Formula	Symmetry	Case	measured	Theory	Calculated VBM–CBM gap [eV]
MgHf2O5	Cmcm	at 5 GPa	-	HSE06	6.7
CdZn3S4	Cm	at 12 GPa	Cd0.25Zn0.75S (alloy, P63mc): band gap = 3.2 eV (film, optical absorption)	HSE06@PBE	3.2
wurtzite CdS	P63mc	uniaxially strained by -2.4% along [11-20]	unstrained CdS (P63mc): band gap = 2.58 eV (at 1.3 K)	PBEsol	1.0
NiI2	-	2D slab	-	HSE06	2.4